Ag$_3$CuMo$_2$Te$_8$ [F222, #22] | r2SCAN+rVV10 | volume per atom: 31 Å³ per atom
Cu$_2$Se$_4$TiZn [I$\bar{4}$2m, #121] | SevenNet-0 (machine-learned potential) | volume per atom: 23 Å³ per atom
Al$_2$Mn$_3$Sn [Cmmm, #65] | PBEsol | volume per atom: 14 Å³ per atom
CaIn$_4$Pd [Cmcm, #63] | r²SCAN | volume per atom: 24 Å³ per atom
CoNi4Cu3 [P2/m] | PET-OMat-S (machine-learned potential) | volume per atom: 11 Å³ per atom
V4Pd4AgAu3 [C2], -0.5% biaxial strain in the (001) plane | PBEsol (remark: doubtful) | volume per atom: 15 Å³ per atom
URh2Ge2 [P4/nmm] | PET-OMat-S (machine-learned potential) (remark: not the ground state) | volume per atom: 18 Å³ per atom
Cr$_2$HfN [Cm, #8] | r²SCAN (remark: doubtful) | volume per atom: 13 Å³ per atom
AsLiO$_2$ [P4/nmm, #129] | PBEsol | volume per atom: 11 Å³ per atom
Ga$_2$S$_3$ [I4$_1$md, #109], under uniaxial strain of -2% in the [001] direction | PBEsol | volume per atom: 24 Å³ per atom; vs experimental value: unstrained Ga2S3 (Cc): volume 21.34 Å³/atom (294 K, diffraction)
BaF$_6$NaV [P312, #149], +1% biaxial strain parallel to (0001) | HSE06 | volume per atom: 17 Å³ per atom
Ag$_2$AlNb$_3$Ru$_6$ [Immm, #71] | HSE03 | volume per atom: 15 Å³ per atom
CsRbPtH4 [I-4m2] | PET-OMat-S (machine-learned potential) | volume per atom: 23 Å³ per atom
Ti5Co6Cu [Immm], -3% uniaxial strain along [001] | EAM (force field) (remark: doubtful: it relaxed to a cell whose proportions differ from the given one's by over 8%) | volume per atom: 14 Å³ per atom
Mo$_5$Ta$_2$ [C2/m, #12] | r²SCAN | volume per atom: 16 Å³ per atom
CrSb$_2$Zr$_6$ [P$\bar{6}$2m, #189], under uniaxial strain of -1% in the [1$\bar{1}$00] direction | PET-OMat-S (machine-learned potential) | volume per atom: 22 Å³ per atom